MACE-MPA-0 (machine-learned potential) predicts that CsLiMgTe2 in C2/m (remark: without LO-TO splitting) has a highest zone-center phonon of 337 cm-1.
EAM (force field) predicts that Ta7Pt in I4/mmm (-1.5% uniaxial strain along [100]) (remark: without LO-TO splitting) has a highest zone-center phonon of 161 cm-1.
DFT (PBEsol) gives La2InFeO6 in R-3, #148 (remark: not the ground state; without LO-TO splitting) a highest zone-center phonon of 632 cm-1.
Measurements on unstrained MnGa2Se4 (I-4) find a highest zone-centre phonon of 255.3 cm⁻¹ (single crystal, 295 K, polarised Raman). DFT (PBEsol) predicts that MnGa2Se4 in I-4 (-3.6% biaxial strain in the (001) plane) (remark: without LO-TO splitting) has a highest zone-center phonon of 255 cm-1.
DFT (r2SCAN) predicts that V3GaO8 in Cm (-3.6% uniaxial strain along [010]) (remark: without LO-TO splitting) has a highest zone-center phonon of 943 cm-1.
In the lab, unstrained CrSiTe3 (R-3) shows a highest zone-centre phonon of 518.4 cm⁻¹ (single crystal, high-resolution Raman). rVV10 predicts that CrSiTe3 in R-3 (+0.8% uniaxial strain along [1-100]) (remark: without LO-TO splitting) has a highest zone-center phonon of 483 cm-1.
When TiO2 (rutile, P42/mnm) is measured, the highest zone-centre phonon is 826 cm⁻¹ (single crystal, B2g mode). PET-OMat-S+D3(BJ) (machine-learned potential) gives TiO2 in P21/c, #14 (remark: without LO-TO splitting) a highest zone-center phonon of 1002 cm-1.
DFT (r2SCAN) predicts that SrZn2F6 in C2/m, #12 (-1.2% biaxial strain in the (001) plane) (remark: without LO-TO splitting) has a highest zone-center phonon of 469 cm-1.
HISS gives ZrNiCuSi2 in I-4m2, #119 (remark: without LO-TO splitting) a highest zone-center phonon of 519 cm-1.
BEEF-vdW predicts that PF3 in Ama2, #40 (remark: without LO-TO splitting) has a highest zone-center phonon of 789 cm-1.
DFT (LDA) predicts that Mg6TiO8 in Fm-3m (remark: without LO-TO splitting) has a highest zone-center phonon of 668 cm-1.
DFT (PBEsol) predicts that Hf2ZrMoN4 in Pmmm, #47 (remark: without LO-TO splitting) has a highest zone-center phonon of 547 cm-1.
DFT (r2SCAN) predicts that Be2MgHgSe4 in I-4, #82 (on the lattice of Be2CdHgSe4) (remark: without LO-TO splitting) has a highest zone-center phonon of 480 cm-1.
Measurements on BeTe (F-43m) find a highest zone-centre phonon of 461 cm⁻¹ (film, Raman scattering). DFT (r2SCAN) predicts that BeTe in F-43m (+6.75% shear strain between [110] and [001]) (remark: without LO-TO splitting) has a highest zone-center phonon of 479 cm-1.
hybrid DFT (HSE06) gives RuRh3 in I4/mmm, #139 (remark: without LO-TO splitting) a highest zone-center phonon of 225 cm-1.
rVV10 gives HgGaBr4 in P-1, #2 (at 4.5 GPa) (remark: without LO-TO splitting) a highest zone-center phonon of 285 cm-1.